formula & space group & system & method & remark & highest optical phonon frequency at Γ [cm⁻¹] & experiment \\
\hline
Pb3V & Pm-3n & - & SevenNet-0 (machine-learned potential) & without LO-TO splitting & 144 & - \\
NbSiC2 & R3m & - & PET-MAD-S 1.6 (machine-learned potential) & without LO-TO splitting & 762 & - \\
GeSi2 & Imm2 & P = 2 GPa & GFN1-xTB (tight binding) & without LO-TO splitting & 454 & - \\
HfSiO4 (hafnium silicate) & Cmmm & - & optB88-vdW & without LO-TO splitting & 860 & HfSiO4 (I41/amd): highest zone-centre phonon = 1018 cm⁻¹ (Raman spectroscopy) \\
B2 NiAl & Pm-3m & - & PET-OMAD-S (machine-learned potential) & without LO-TO splitting & 297 & - \\
In5P2As3 & R3m & - & PET-OMAD-S (machine-learned potential) & without LO-TO splitting & 319 & - \\
Sr3HfZr2O9 & P4/mmm & - & MACE-MPA-0 (machine-learned potential) & without LO-TO splitting & 800 & - \\
InSc2YN4 & P2/m & uniaxially strained by +1% along [001], zero transverse strain & DFT-PBE & without LO-TO splitting & 587 & - \\
GeSi3O8 & C2/m & under biaxial strain of -2.4% in the (001) plane & DFT-PBE & without LO-TO splitting & 896 & - \\
CoNb3 & Pm-3n & - & PET-OMat-S (machine-learned potential) & without LO-TO splitting & 304 & - \\
FeHI & P6_3/mmc & - & SevenNet-0 (machine-learned potential) & not the ground state; doubtful: it relaxed to a cell whose proportions differ from the given one's by over 8%; without LO-TO splitting & 3121 & - \\
NbSi3C4 & P3m1 & - & DFT-PBEsol & without LO-TO splitting & 831 & - \\
ZnMgO2 & R-3m & - & rigid-ion Morse (force field) & without LO-TO splitting & 706 & - \\
Ba2OBr2 & Cmmm & - & MACE-MPA-0+D3(BJ) (machine-learned potential) & without LO-TO splitting & 361 & - \\
WGeSn & C2/m & - & MACE-MPA-0 (machine-learned potential) & without LO-TO splitting & 219 & - \\
Zr2SrBaO6 & I-42m & - & rigid-ion Morse (force field) & without LO-TO splitting & 943 & - \\
BiSbSTe2 & - & free-standing 2D crystal, biaxial in-plane strain ε = +1.5% & MACE-MPA-0+D3(BJ) (machine-learned potential) & without LO-TO splitting & 263 & - \\
cubic diamond (carbon) & - & - & DFT-PBE & without LO-TO splitting & 1294 & highest zone-centre phonon = 1332 cm⁻¹ (diamond, single crystal, T2g, Raman) \\
CTi2O6 & C222 & - & DFT-PBE & without LO-TO splitting & 1109 & - \\
AlGaPSb & Pmm2 & - & DFT-PBEsol & without LO-TO splitting & 396 & - \\
stannite HgCu2SiTe4 & - & under biaxial strain of -3.6% in the (001) plane & MACE-MPA-0 (machine-learned potential) & without LO-TO splitting & 332 & - \\
SrTiNi2P2 & R3m & - & PET-OMat-S (machine-learned potential) & without LO-TO splitting & 332 & - \\
alpha-tin monoxide & - & under biaxial strain of -0.75% in the (001) plane & PBE+D3(BJ) & without LO-TO splitting & 463 & - \\
Zn2AsBr & R3m & +1.5% shear strain between [0001] and [1-100] & PET-OMat-S (machine-learned potential) & doubtful: it relaxed to a cell whose proportions differ from the given one's by over 8%; without LO-TO splitting & 255 & - \\
ScSnSe2I & I-4m2 & - & DFT-PBEsol & without LO-TO splitting & 250 & - \\
Nb2WCN2 & P3m1 & - & SevenNet-0 (machine-learned potential) & without LO-TO splitting & 678 & - \\
CuAl2 & I4/mmm & P = 6 GPa & EAM (force field) & without LO-TO splitting & 338 & - \\
Zn3Cd4BeO8 & Pm & - & MACE-MPA-0+D3(BJ) (machine-learned potential) & without LO-TO splitting & 744 & - \\
cubic lanthanum aluminate & - & - & DFT-PBE & without LO-TO splitting & 644 & - \\
Cd4TeSe3 & P-43m & - & PET-OMat-S (machine-learned potential) & without LO-TO splitting & 163 & - \\
cubic BaF2 & Fm-3m & - & WC & without LO-TO splitting & 245 & highest zone-centre phonon = 240.9 cm⁻¹ (fluorite, single crystal, 300 K, Raman spectroscopy) \\
Ag2SeBr6 & Fm-3m & - & DFT (LDA) & without LO-TO splitting & 249 & - \\